## CoFe2Ni (#123)
PBE results
net moment: 1.98 μB per atom

## Pb2Rh(101) slab (#140), 8.8 Å film
PBEsol results
work function: 4.09 eV

## L10 NiFe (P4/mmm)
r2SCAN results
density of states within about 0.4 eV of the Fermi level: 0.614 states/eV per atom
spin polarisation near the Fermi level: -58.17 %
largest spin moment on one atom: 2.957 μB
expt.: Fe0.5Ni0.5 (alloy, Fm-3m): ordered moment = 2.6 μB (for Fe, neutron diffraction and magnetometry)

## AlN3Sc2(010) slab (#15), 9.3 Å film
RPBE results
remark: doubtful: it includes the strain energy of another functional's geometry
surface energy: 2.37 J/m²

## CoNi(001) slab (#59), 4.3 Å film
PBEsol results
surface energy: 3.49 J/m²

## S2Se2TiV, two-dimensional crystal
PBEsol results
work function: 5.33 eV

## Bi2ITe (#166)
PBE+D3(BJ) results
lattice constant a: 4.391 Å
lattice constant c: 52.29 Å
expt.: a = 4.38 Å (XRD)

## PbSe5Sn4(110) slab (#139), 12.0 Å film
LDA results
electron affinity: 3.89 eV

## CoCu2Ru(11-20) slab (#156), 5.1 Å film
PBEsol results
density of states within about 0.2 eV of the Fermi level: 0.985 states/eV per atom
spin polarisation near the Fermi level: -22.53 %
largest spin moment on one atom: 1.666 μB

## Al2HfO6Pb(11-20) slab (#164), 5.2 Å film
LDA results
remark: doubtful: it includes the strain energy of another functional's geometry
surface energy: 1.03 J/m²

## tetragonal Mn2Sb (P4/nmm), Sn substituting for Sb, 1 in 8
PET-OMat-S (machine-learned potential) results
remark: not the ground state
substitution energy: 0.31 eV

## dipotassium sodium hexafluoroaluminate(110) slab (#225), 8.6 Å film
r2SCAN+D3(BJ)-ATM results
surface energy: 0.70 J/m²

## CdHgSTe(11-20) slab (#160), 8.7 Å film
PBEsol results
surface energy: 0.17 J/m²

## S3Se5Sn4 (#8), two-dimensional crystal, 1 layer
HSE06@PBE results
remark: doubtful
electron affinity: 5.04 eV

## alpha-BeCl2 (Ibam), Te substituting for Cl, 25% Te
LDA (VWN) results
net spin moment of the cell: 1 μB
largest spin moment on one atom: 0.521 μB

## FeNi2Pt2 (#166)
EAM (force field) results
remark: without LO-TO splitting
top optical phonon: 284 cm⁻¹